First-principles data

| Compound | Symmetry | Case | lab value | Theory | Remark | Result |
|---|---|---|---|---|---|---|
| Co₄MgO₅ | I4̄m2, #119 | - | - | rigid-ion Morse (force field) | - | elastic tensor component C44 60.63 GPa |
| Na₂HCl | R3̄m, #166 | - | - | SevenNet-l3i5 (machine-learned potential) | - | elastic tensor component C44 12.09 GPa; Poisson's ratio from the Hill-averaged bulk and shear moduli 0.273; polycrystalline longitudinal elastic wave velocity vl 4.697 km/s; aggregate shear-wave velocity VS 2.626 km/s; Debye temperature from elastic constants 323.7 K |
| GaBAsSb | R3m, #160 | - | - | SevenNet-l3i5 (machine-learned potential) | - | elastic tensor component C44 24.95 GPa; Poisson's ratio from the Hill-averaged bulk and shear moduli 0.314; calculated Vickers hardness (empirical relation) 4.360 GPa; polycrystalline longitudinal elastic wave velocity vl 4.385 km/s; aggregate shear-wave velocity VS 2.282 km/s; Debye temperature from elastic constants 276.7 K |
| TaSiC₂ | P3m1, #156 | - | - | PET-OMAD-S (machine-learned potential) | - | elastic tensor component C44 53.21 GPa; Poisson's ratio from the Hill-averaged bulk and shear moduli 0.314; polycrystalline longitudinal elastic wave velocity vl 6.431 km/s; aggregate shear-wave velocity VS 3.348 km/s; Debye temperature from elastic constants 484.8 K |
| InFeMo | I4mm, #107 | - | - | PET-OMat-S (machine-learned potential) | - | elastic tensor component C44 73.46 GPa; Poisson's ratio from the Hill-averaged bulk and shear moduli 0.304; polycrystalline longitudinal elastic wave velocity vl 4.795 km/s; aggregate shear-wave velocity VS 2.543 km/s; Debye temperature from elastic constants 335.9 K |
| Ca4P2O | I4/mmm | - | - | PET-OMat-S (machine-learned potential) | - | elastic tensor component C44 41.48 GPa; Poisson's ratio from the Hill-averaged bulk and shear moduli 0.213; polycrystalline longitudinal elastic wave velocity vl 6.867 km/s; aggregate shear-wave velocity VS 4.148 km/s; Debye temperature from elastic constants 487.6 K |
| SnS | Fm3̄m, #225 | lattice fixed to that of GeS | - | DFT (r2SCAN) | doubtful | elastic tensor component C44 2.77 GPa |
| SnGeS₂ | R3m, #160 | - | - | PET-OMAD-S (machine-learned potential) | - | elastic tensor component C44 31.18 GPa; Poisson's ratio from the Hill-averaged bulk and shear moduli 0.317; polycrystalline longitudinal elastic wave velocity vl 3.948 km/s; aggregate shear-wave velocity VS 2.044 km/s; Debye temperature from elastic constants 245.4 K |
| Al₅P₂As₂Sb | I4̄m2, #119 | - | - | PET-OMAD-S (machine-learned potential) | - | elastic tensor component C44 46.02 GPa |
| NiAs₂O₆ | P3̄1m, #162 | - | ordered moment = 2.11 μB (for Ni) | DFT (PBEsol) | - | elastic tensor component C44 68.88 GPa; max. atomic spin moment ms 1.611 μ_B; Poisson's ratio from the Hill-averaged bulk and shear moduli 0.276; polycrystalline longitudinal elastic wave velocity vl 7.118 km/s; aggregate shear-wave velocity VS 3.961 km/s; Debye temperature from elastic constants 615.1 K |
| rock-salt VC | Fm-3m | - | Poisson's ratio = 0.22 (298 K) | DFT (PBEsol) | - | elastic tensor component C44 197.9 GPa; Poisson's ratio from the Hill-averaged bulk and shear moduli 0.217; polycrystalline longitudinal elastic wave velocity vl 10.30 km/s; aggregate shear-wave velocity VS 6.197 km/s; Debye temperature from elastic constants 989.3 K |
| fluorite-type In₂Pt | - | - | - | DFT (PBEsol) | - | elastic tensor component C44 32.64 GPa |